{"compound": "HfSn3S7Se", "space_group": "P3m1", "method": "HSE06@PBE", "computed lowest direct band-gap energy E_dir [eV]": 2.013}
{"compound": "brookite TiO2", "space_group": "Pbca", "system": "+2.4% (001) biaxial strain", "method": "DFT (r2SCAN)", "computed lowest direct band-gap energy E_dir [eV]": 2.792, "measured": "unstrained TiO2 (brookite, Pbca): band gap = 3.2 eV"}
{"compound": "kyawthuite (BiSbO4)", "space_group": "C2/c", "system": "+2% (001) biaxial strain", "method": "DFT (PBEsol)", "computed lowest direct band-gap energy E_dir [eV]": 2.511}
{"compound": "LiKTe", "space_group": "P4/nmm", "system": "-1% (001) biaxial strain", "method": "HSE03", "computed lowest direct band-gap energy E_dir [eV]": 3.013}
{"compound": "SnS2", "system": "nanosheet", "method": "TPSS", "computed lowest direct band-gap energy E_dir [eV]": 1.930}
{"compound": "ordered Si0.5Ge0.5", "space_group": "P3m1", "method": "GW (G0W0 from PBE)", "remark": "doubtful: the step to a band edge, which was taken from another method's bands, may not hold here", "computed lowest direct band-gap energy E_dir [eV]": 0.757}
{"compound": "TiSi5C6", "space_group": "P3m1", "method": "GFN1-xTB (tight binding)", "computed lowest direct band-gap energy E_dir [eV]": 0.852}
{"compound": "fluorite CaF2", "method": "GW (G0W0 from PBEsol)", "computed lowest direct band-gap energy E_dir [eV]": 10.95, "measured": "smallest direct gap = 12.1 eV (far-UV reflectance)"}
{"compound": "ordered In0.5Al0.5N", "space_group": "P3m1", "system": "(0001) in-plane biaxial strain of +1%, no out-of-plane cell relaxation", "method": "HSE06@PBE", "computed lowest direct band-gap energy E_dir [eV]": 2.012, "measured": "In0.5Al0.5N (alloy, wurtzite, P63mc): optical gap = 2.56 eV (film, sputtered on sapphire, degenerate n-type 10^20-10^21 cm-3, Burstein-Moss shifted)"}
{"compound": "HfPtS2Se2", "space_group": "P2/m", "method": "HSE06@PBE", "computed lowest direct band-gap energy E_dir [eV]": 1.381}
{"compound": "CdPb3SSe3", "space_group": "R3m", "method": "hybrid DFT (HSE06)", "computed lowest direct band-gap energy E_dir [eV]": 0.900}
{"compound": "TiGe2O6", "space_group": "C2", "system": "+2.25% (001) biaxial strain", "method": "mBJ", "computed lowest direct band-gap energy E_dir [eV]": 5.414}
{"compound": "rhombohedral Al4C3", "space_group": "R-3m", "system": "+1.6% biaxial strain in the (0001) plane, other dimensions held", "method": "PW91", "computed lowest direct band-gap energy E_dir [eV]": 2.025}
{"compound": "ordered In0.75Ga0.25Te0.25Se0.75", "space_group": "Cm", "method": "DFT (LDA)", "computed lowest direct band-gap energy E_dir [eV]": 0.190}
{"compound": "ordered Mg0.25Cd0.25Zn0.5O", "space_group": "Pmm2", "system": "-3% (100) biaxial strain", "method": "HSE06@PBE", "computed lowest direct band-gap energy E_dir [eV]": 2.521}
{"compound": "ScSi2TaO8", "space_group": "I-4m2", "method": "HSEsol", "computed lowest direct band-gap energy E_dir [eV]": 5.732}